Crystal; Symmetry; Case; Method; Remark; Result; experiment
copper cobalt germanide CuCo2Ge2; Pmma, no. 51; -0.8% biaxial strain parallel to (100); MACE-MPA-0 (machine-learned potential); -; cell volume per atom 12.7 Å³ per atom; -
GaB7N8; Imm2, no. 44; -; r²SCAN+D3(BJ); -; calculated lowest direct band-gap energy E_dir 2.193 eV; -
fluorite calcium fluoride; -; -; PET-OMAD-S (machine-learned potential); without LO-TO splitting; highest optical phonon frequency at Γ 317 cm⁻¹; highest zone-centre phonon = 323 cm⁻¹ (fluorite, single crystal, 300 K, Raman spectroscopy)
Ge5Si3; P3m1, no. 156; uniaxial strain ε = +2.4% along [1-100]; PBEsol; -; "energy relative to the unstrained structure 5.285 meV per atom; σ (uniaxial, tension positive) 3.175 GPa"; -
lutetium tantalate; P2/c, no. 13; uniaxial strain ε = -0.75% along [100]; MACE-MPA-0 (machine-learned potential); doubtful: this method may have relaxed the cell to another structure than the given one; cell volume per atom 12.6 Å³ per atom; unstrained LuTaO4 (P2/c): volume = 11.92 Å³/atom (diffraction)
indium monotelluride; -; 2D slab; PBE+D3(BJ); -; mean 2D Young's modulus 40.71 N/m; -
titanium ditelluride; -; 2D slab; PBEsol; -; work function Φ 4.84 eV; -
TaW2Mo2 intermetallic; Fmm2, no. 42; [001]–[100] shear strain: +1.5%; PBE; -; "density of states N(E) averaged over approximately EF ± 0.2 eV 0.463 states/eV per atom; energy relative to the unstrained structure 1.249 meV per atom; shear stress τ 1.622 GPa"; -
strontium hafnium tin oxide Sr3Hf2SnO9; P4/mmm, no. 123; -; PBEsol; -; electron effective mass m* 0.42 m_e; -
γ-TiH; P42/mmc; +2.4% biaxial strain in the (001) plane, other dimensions held; MACE-MPA-0 (machine-learned potential); -; lowest ω_opt(Γ) (< 0 if imaginary) 155.3 cm⁻¹; -
molybdenum disulphide; -; 2D slab; r2SCAN; -; CBM depth below vacuum 4.39 eV; -
Mn5Fe5B4Si2; Cm, no. 8; -; PBEsol; -; cell volume per atom 9.5 Å³ per atom; -